Crystal	Space group	System	Method	Remark	Volume [Å³/atom]	experimental value
ScCd3AlO6	R3m	at a pressure of 4 GPa	HSE06	-	13.0	-
V4N3	I4/mmm	-	PBEsol	-	9.2	-
PbSiO4	P2/c	-	PET-OMat-S (machine-learned potential)	-	10.9	-
ZnCd2SeTe2	P3m1	-	LDA	-	29.2	-
CoSb3	Im-3	at 1.5 GPa	r²SCAN+rVV10	-	22.6	CoSb3 (Im-3) at ambient pressure: volume 23.05 Å³/atom (diffraction)
Cu2HgSnS4	I-42m	-	rVV10	-	22.4	-
V2CO	P4/mmm	-	MACE-MPA-0 (machine-learned potential)	not the ground state	10.8	-
Cs5HBr4	I4/m	-	r2SCAN	-	46.3	-
B3GaP4	P3m1	-	PBEsol	-	13.4	-
YPt4CuGa2	P4/mmm	-	r²SCAN+SOC	-	15.7	-
SrAu2CuSn	I-4m2	-	r²SCAN+SOC	-	22.3	-
CuAl6Si2	P-62m	-	rVV10	-	16.1	-
Zr6Cr3Ir2Pt	Cmmm	-	r²SCAN+rVV10	-	17.5	-
MgZn2N2	P-3m1	+1% biaxial strain in the (0001) plane	r2SCAN	-	11.0	-
ordered Sn0.8Ge0.2Te	I4	-	PBEsol	-	30.2	-
BaIBr	Pnma	-	MS0	-	38.5	-
ordered GaAs0.5Sb0.5	P4/nmm	-	rMS-RPBEl	-	21.3	-
IrCoCuAl	F-43m	-	PET-OMat-S (machine-learned potential)	-	12.7	-
AuGaO2	R-3m	at a pressure of 5 GPa	r²SCAN-L	-	11.9	-
Mg4IrCuIn2	P-6m2	-	HSE12s	-	19.5	-
Ta4Pt	Fmmm	-	BEEF-vdW	-	17.8	-
MgZn5O6	P-3m1	at a pressure of 6 GPa	PBEsol	-	9.3	-
L21 LuAu2In	-	-	HSE06	-	20.4	volume 19.84 Å³/atom (diffraction)
CdSiS3	R-3	-	r²SCAN+D3(BJ)	-	18.7	-
Fe2Ga	I4/mcm	-	r²SCAN+rVV10	-	12.9	-
HfTi2N	Cmmm	-	r2SCAN	-	14.8	-
ordered Ge0.75Si0.25C	P-6m2	-	rev-vdW-DF2	-	15.2	-
Cu4In3GaO8	P-3m1	-	r2SCAN	-	13.0	-
InGa5BAs7	R3m	uniaxial strain ∥ [0001]: -3%	r2SCAN	-	21.9	-
Ti6Fe4ZnIn	I4/mmm	-	r²SCAN+rVV10	-	14.0	-
La2Rh4NiPdB2	I4/mmm	-	PBEsol	-	14.9	-
Mg2PtZn	P63/mmc	-	r2SCAN	-	17.6	-